| formula | symmetry | case | functional | remark | result | lab value |
|---|---|---|---|---|---|---|
| lacunar spinel GaNb4S8 | - | - | RPBE | - | E_f -0.9 eV/atom | - |
| inverse spinel MgFe2O4 | Imma, no. 74 | - | rev-vdW-DF2 | - | E_f -1.9 eV/atom | MgFe2O4 (magnesioferrite, cubic, Fd-3m): formation enthalpy = -2.1169 eV/atom (298 K) |
| layered LiCoO2 | - | structure optimized with r2SCAN+U | G0W0 from HSE06 | - | calculated minimum direct band gap 4.49 eV | - |
| rhombohedral B4C | - | - | DFT (LDA) | - | unit cell dimension a 5.575 angstrom; lattice parameter c 11.966 angstrom | a = 5.6, c = 12.1 Å |
| IrAs3 | Im-3 | - | PBE0 | - | elastic constant C33 300 GPa; elastic constant C44 97.7 GPa; elastic constant C66 97.7 GPa | - |
| KGaSnSe4 | I222, no. 23 | - | B3LYP | - | volume 36 Å^3/atom | - |
| alpha-ThC2 | C2/c, no. 15 | - | r²SCAN, corrected for spin-orbit coupling | - | E_f -0.4 eV/atom | formation enthalpy = -117.2 kJ/mol (monoclinic, 298 K) |
| In2Te3 | Imm2 | - | HSE06, corrected for spin-orbit coupling | - | calculated E_gap 0.9 eV | In2Te3 (α, F-43m): band gap = 1.2 eV (0 K) |
| Ba3Er2P4S16 | Pbcn, no. 60 | - | r²SCAN+rVV10 | - | volume 24 Å^3/atom | volume = 24.56 Å³/atom (293 K, diffraction) |
| AlSb | - | - | rVV10 | - | isotropic shear modulus 28.3 GPa; Young's modulus of a randomly oriented polycrystal 71.2 GPa; orientation-averaged Poisson's ratio 0.259; elastic constant C11 75.3 GPa; elastic constant C12 36.1 GPa; elastic constant C13 36.1 GPa | shear modulus = 33 GPa (polycrystal, 298 K), Young's modulus = 79.4 GPa (zincblende, isotropic polycrystal average), Poisson's ratio = 0.268 (isotropic average of measured elastic constants), C11 = 89.39 GPa (sphalerite, 300 K, ultrasonic wave propagation), C12 = 44.2 GPa (ZnS type, single crystal, adiabatic) |
| Ba2B6O9(OH)4 | P2_1, no. 4 | geometry optimized with r2SCAN | DD-RSH-CAM with spin-orbit coupling | - | calculated minimum direct band gap 9.69 eV | - |
| rock-salt PbTe | Fm-3m | - | r²SCAN+D3 | - | compression modulus 44 GPa | bulk modulus = 39.8 GPa |
| alpha-SnSe | - | - | SCAN | - | E_f -0.4 eV/atom | formation enthalpy = -88.6 kJ/mol |
| Ba3Tb2P4S16 | Pbcn, no. 60 | - | rVV10 | - | volume 25 Å^3/atom | volume = 24.74 Å³/atom (293 K, diffraction) |
| rutile FeF2 | P4_2/mnm, no. 136 | - | r²SCAN+D4 | - | elastic constant C33 187 GPa; elastic constant C44 36.3 GPa; elastic constant C66 83.1 GPa | C33 = 173.2 GPa (298 K) |
| tetragonal zircon BiVO4 | I41/amd | - | optB86b-vdW | - | elastic constant C33 270 GPa; elastic constant C44 35.2 GPa; elastic constant C66 8.6 GPa | - |
| Ca4LaO(BO3)3 | Cm | - | DFT-r2SCAN | - | unit cell dimension a 8.147 angstrom; length of lattice vector b 16.047 angstrom; lattice parameter c 3.628 angstrom; beta 101.40 degrees | a = 8.168, b = 16.081, c = 3.63 Å (X-ray diffraction, on the paper's own axes) |
| hexagonal LuMnO3 | P6_3cm, no. 185 | - | HSE06+D3 | - | compression modulus 184 GPa | - |
| TbB4 | P4/mbm | - | r²SCAN+rVV10 | - | isotropic shear modulus 156 GPa; Young's modulus of a randomly oriented polycrystal 366 GPa; orientation-averaged Poisson's ratio 0.176; elastic constant C11 470 GPa; elastic constant C12 76.7 GPa; elastic constant C13 35.6 GPa | - |
| perovskite YFeO3 | - | - | BEEF-vdW | without LO-TO splitting | top zone-centre optical mode 550 cm⁻¹ | - |
| Li2WO3(TeO3) | P2_1/c, no. 14 | - | MS2 | - | E_f -1.9 eV/atom | - |
| CaWO4 | I41/a | - | PBE0 | - | isotropic shear modulus 36.0 GPa; Young's modulus of a randomly oriented polycrystal 93.6 GPa; orientation-averaged Poisson's ratio 0.299; elastic constant C11 142 GPa; elastic constant C12 57.6 GPa; elastic constant C13 44.9 GPa | shear modulus = 37.41 GPa (tetragonal, 293 K, Hill average of single-crystal elastic constants), Young's modulus = 96 GPa, Poisson's ratio = 0.299 (tetragonal, 293 K, Hill average of measured adiabatic single-crystal elastic constants), C11 = 143 GPa (single crystal, 293 K), C12 = 61 GPa (scheelite, single crystal, 298 K), C13 = 39.2 GPa (tetragonal, single crystal, 298 K) |
| BaMnF4 | Cmc2_1, no. 36 | - | PBE0 | - | calculated E_gap 6.0 eV | - |
| wurtzite BeO | P6_3mc, no. 186 | - | BLYP | - | E_f -3.0 eV/atom | formation enthalpy = -608 kJ/mol (298 K) |
| YbFe2O4 | R-3m, no. 166 | - | DFT (LDA) | - | E_f -2.0 eV/atom | - |
| WOCl4 | I4, no. 79 | - | rVV10 | - | E_f -1.4 eV/atom | formation enthalpy = -671.11 kJ/mol (single crystal, 298.15 K, solution calorimetry) |
| α-MgH2 | P4_2/mnm, no. 136 | - | DFT-PBEsol | - | calculated E_gap 3.5 eV | - |
| rhombohedral Sb | R-3m | - | vdW-DF-cx | - | elastic constant C33 50.7 GPa; elastic constant C44 41.7 GPa; elastic constant C66 38.8 GPa | C33 = 44.9 GPa (α-As type), C44 = 39.3 GPa (single crystal, 295 K), C66 = 34.2 GPa (single crystal, ultrasonic pulse echo) |
| Cu3Au-type Pd3Sn | - | geometry optimized with r2SCAN | RPA | from white Sn | E_f -0.6 eV/atom | - |
| cubic CrN | - | - | BLYP | - | isotropic shear modulus 144 GPa; Young's modulus of a randomly oriented polycrystal 358 GPa; orientation-averaged Poisson's ratio 0.239 | Young's modulus = 400 GPa (298 K); CrN (Fm-3m): Poisson's ratio = 0.22 (film) |
| filled skutterudite PrFe4P12 | - | - | MS2 | - | elastic constant C33 342 GPa; elastic constant C44 122 GPa; elastic constant C66 122 GPa | - |
| rutile-type CoF2 | - | - | optB86b-vdW | - | elastic constant C33 191 GPa; elastic constant C44 33.3 GPa; elastic constant C66 85.1 GPa | - |